| Formula | Space group | System | measured | Theory | Remark | Mean atomic volume [Å^3/atom] |
|---|---|---|---|---|---|---|
| MoSSe | Cm | - | - | PET-MAD-S 1.6+D3(BJ) (machine-learned potential) | - | 19.3 |
| 2H-MoTe2 | P63/mmc | -3% biaxial strain in the (0001) plane | unstrained MoTe2 (P63/mmc): volume 24.96 Å³/atom (diffraction) | r2SCAN+rVV10 | - | 24.7 |
| InGaSbP | P4/nmm | - | - | GGA-PBEsol | - | 21.9 |
| rhombohedral perovskite LaGaO3 | - | - | volume 11.91 Å³/atom (diffraction) | GGA-PBEsol | - | 11.7 |
| CsKC8N6 | Cm | - | - | GGA-PBEsol | doubtful: two programs disagree under PBEsol | 20.9 |
| ZrNbN2 | C2/m | - | - | optB86b-vdW | - | 11.4 |
| Ta2NbV3C3 | P3m1 | - | - | GGA-PBEsol | - | 12.2 |
| SnS3 | P4/mmm | - | - | PET-OMat-S (machine-learned potential) | - | 20.9 |
| MoSnPb | Ima2 | - | - | HSE | - | 21.3 |
| ThSF2 | Pmmn | - | - | GGA-PBEsol | - | 15.8 |
| CaPd2Ga3 | P6/mmm | - | - | GGA-PBEsol | - | 17.4 |
| SbInS3 | R3c | - | - | r²SCAN | - | 25.5 |
| W3SiGe5 | C2 | - | - | GGA-PBEsol | - | 14.7 |
| TiTa2Nb3 | P4/mmm | ε_[110] = -3%, uniaxial | - | HSE | - | 17.7 |
| Mo2B3 | Imm2 | - | - | MS0 | - | 9.6 |
| SnSi2Ge3 | Cm | - | - | GFN1-xTB (tight binding) | - | 24.5 |